Calculated properties

## trigonal Al1 C1 Nb1 Ti1 (P-3m1), (10-10) facet, t_film = 13.3 Å
PBEsol results
surface energy: 2.99 J/m2

## orthorhombic O2 Sr1 Zn1 (Pnma), (001) facet, t_film = 16.9 Å
vdW-DF-C09 results
calculated smallest direct gap: 2.094 eV
experiment: O2 Sr1 Zn1 (Pnma): band gap = 3.95 eV (nanostructure, optical absorption edge)

## trigonal As2 B1 Ga2 Sb1 (P3m1), (11-20) facet, t_film = 5.8 Å
r2SCAN+D3(BJ)-ATM results
electron affinity: 4.90 eV

## ZnSb2O6 (P42/mnm), (001) surface, 18.7 Å film
PBE+D3(BJ) results
remark: doubtful: it includes the strain energy of another functional's geometry
surface energy: 2.02 J/m2

## orthorhombic Ni1 Si2 Ti1 (Pmmn)
PET-OMat-S (machine-learned potential) results
shear modulus (Hill average): 61.21 GPa
Young's modulus (Hill average): 160.1 GPa

## tetragonal F2 H1 Sc1 (P4/mmm), O substituting for F, with 12.5% oxygen
PBEsol results
lattice constant a: 3.993 Å
lattice constant c: 3.843 Å
mean distance from the doped site to its 2 nearest neighbours: 1.921 Å
change in volume per atom: -0.712 %

## orthorhombic H1 O2 Sc1 (Cmc21), N substituting for O (3-fold site), with 6.25% nitrogen
r2SCAN+D3(BJ) results
remark: doubtful: the cells may differ in a second way, such as a distortion that only some of them made, so their differences needn't come from the stated change
largest spin moment on one atom: 0.534 μB

## trigonal Se1 Te1 (P3221), neutral Se-site vacancy, 24-site supercell, μ_Se at the Se-rich limit
r2SCAN+rVV10 results
remark: doubtful: it includes the strain energy of another functional's geometry
defect formation energy: 0.81 eV

## Ta2AsP (Imm2), (010) surface, 6.8 Å film
PBEsol results
density of states within about 0.2 eV of the Fermi level: 0.513 states/eV per atom

## rhombohedral As1 Br1 Zn2 (R3m)
PBEsol results
remark: doubtful: it includes the strain energy of another functional's geometry
energy of formation: -0.34 eV/atom

## rocksalt AgCl, (001) facet, t_film = 11.2 Å
r2SCAN results
calculated band gap: 1.62 eV
experiment: bulk AgCl (Fm-3m): band gap = 3.2 eV (298 K)

## hexagonal Mg1 Pb2 (P-6m2)
PBEsol results
lattice constant a: 3.451 Å
lattice constant c: 15.91 Å
density: 8.880 g/cm³
mean distance to the nearest neighbour: 3.252 Å
shortest distance between two atoms: 3.211 Å

## S2 Sn1, neutral Sn-site vacancy in a sheet, 36 atoms/cell
r2SCAN results
ionization energy: 6.42 eV

## trigonal C3 Ta1 Zr2 (P-3m1), (10-10) facet, t_film = 11.2 Å
PBEsol results
work function: 3.59 eV

## monoclinic ordered Si2.5Ge1.5C (Cm), (010) facet, t_film = 3.5 Å
r2SCAN results
remark: doubtful: it includes the strain energy of another functional's geometry
surface energy: 0.74 J/m2

## tetragonal Cu1 I2 O2 Sr2 (I4/mmm), nanosheet, 2L
PBE+D3 results
remark: doubtful
density of states within about 0.2 eV of the Fermi level: 0.145 states/eV per atom